Calculated properties

Rh2Ir2RuCuW2 in C222 by HSE06 → volume 13.9 Å^3/atom
trimanganese silicide (Mn3Si) in Pm-3n by PBEsol → volume 10.6 Å^3/atom [expt.: Mn3Si (Fm-3m): volume 11.67 Å³/atom (diffraction)]
Ca2Cu2AsBi in Amm2 by optB88-vdW → volume 23.2 Å^3/atom
platinum(II) sulfide (PtS) in P42/mmc by PBEsol → volume 18.3 Å^3/atom [expt.: volume 18.36 Å³/atom (diffraction)]
Sn4AuAgMg2Ba4 in Imm2 by HSE12s → volume 33.8 Å^3/atom
Zr6Ga2Al in P-62m by SCAN → volume 20.7 Å^3/atom
sodium tellurate (Na2TeO4) in I-42m by PET-OMat-S (machine-learned potential) → volume 20.0 Å^3/atom [expt.: Na2TeO4 (Pbcn): volume 13.22 Å³/atom (diffraction)]
Ni2CoPt6Mg3 in C2/m by HSE06 → volume 14.5 Å^3/atom
α-arsenic telluride in C2/m, -4.5% uniaxial strain along [001] by r2SCAN+D3(BJ) → volume 28.4 Å^3/atom [expt.: unstrained As2Te3 (C2/m): volume 28.45 Å³/atom (diffraction)]
CoAlCa2O5 in P1 by r²SCAN (remark: not the ground state) → volume 11.6 Å^3/atom
Sn3InC3N in Pm by LDA → volume 15.2 Å^3/atom
CdHgZnTe3 in P3m1 by Stillinger-Weber (force field) → volume 31.9 Å^3/atom